Simulation summary

Crystal	Space group	System	Theory	Remark	Result	experiment
Hf3MnP4	P3m1, no. 156	-	DFT-PBEsol	without LO-TO splitting	highest optical phonon frequency at Γ 435 cm^-1	-
AgGaS2	R-3m	-	DFT-r2SCAN	-	volume 20.4 Å3/atom	AgGaS2 (I-42d): volume 21.30 Å³/atom (diffraction)
MgIrZn	Imma, no. 74	-	DFT-HSE06	-	density of states within about 0.2 eV of the Fermi energy 0.373 states/eV per atom	-
Zn2P	C2/m, no. 12	-	DFT-HSE06	-	calculated E_gap 0.00 eV	-
Y2AgGa	P4/mmm, no. 123	-	DFT-r2SCAN	-	E_form -0.52 eV atom⁻¹	-
TiIrRhIn	I-4m2	-1% biaxial strain in the (001) plane	PET-OMAD-S (machine-learned potential)	-	strain-induced change in total energy 2.079 meV atom⁻¹; half-trace of the in-plane stress tensor (compression negative) -2.201 GPa	-
Cs2CaCd2S4	C2/m, no. 12	+2.4% uniaxial strain along [100]	DFT-PBEsol	-	calculated E_gap 1.96 eV	-
CNH6F	R3m, no. 160	+1.5% biaxial strain in the (0001) plane	rVV10	-	strain-induced change in total energy 0.481 meV atom⁻¹; half-trace of the in-plane stress tensor (compression negative) 0.629 GPa	-
SrCaN4	C2, no. 5	-	LAK	-	calculated E_gap 0.00 eV	-
MoPbO2	C2/m, no. 12	-	r2SCAN+rVV10	-	density of states within about 0.4 eV of the Fermi energy 0.451 states/eV per atom; Hill shear modulus 25.84 GPa; isotropic Young's modulus in the Voigt–Reuss–Hill (VRH) scheme 71.93 GPa; highest Γ-point phonon frequency of the simulation cell 462.5 cm^-1; largest local magnetic moment (spin contribution) 1.757 μ_B; VRH Poisson's ratio 0.392	-
Y4AsSbBi2	P2/m	on the lattice of Sc4AsSbBi2	PET-MAD-S 1.6 (machine-learned potential)	without LO-TO splitting	highest optical phonon frequency at Γ 229 cm^-1	-
PbSnTe2	R3m, no. 160	+1.2% uniaxial strain along [1-100]	DFT (LDA)	-	wavenumber of the lowest-lying optical phonon at the Brillouin zone centre (negative if imaginary) 49.36 cm^-1	-